* Cd2SiTe4 [I-4], (100) surface plane: r2SCAN surface energy 0.4 J/m²
* Mg3Pt4Ga [R3]: r2SCAN density 12.20 g/cm³, energy above competing phases 117 meV/atom, cohesive energy 4.60 eV/atom, states at Fermi level 0.29 per eV per atom
* Ca2PbGe2 [P4/mbm]: r2SCAN volume 26 Å³ per atom
* Ag8PdGa7O16 [C2/m], (20-1) surface: r2SCAN (remark: may be polar) surface energy 1.3 J/m²
* GdBiS3 [Pnma]: r2SCAN+rVV10 calculated band gap 2.0 eV
* η-TiNi3 [P63/mmc]: r2SCAN volume 11 Å³ per atom [lab value: volume 11.67 Å³/atom (diffraction)]
* Li2Pd3Pb3 [P63/mcm]: r2SCAN density 9.99 g/cm³, energy above competing phases 39 meV/atom, cohesive energy 3.34 eV/atom, states at Fermi level 0.41 per eV per atom
* Pt2Zn11 [I-43m], no spin: r2SCAN density 10.01 g/cm³, cohesive energy 2.42 eV/atom, states at Fermi level 0.11 per eV per atom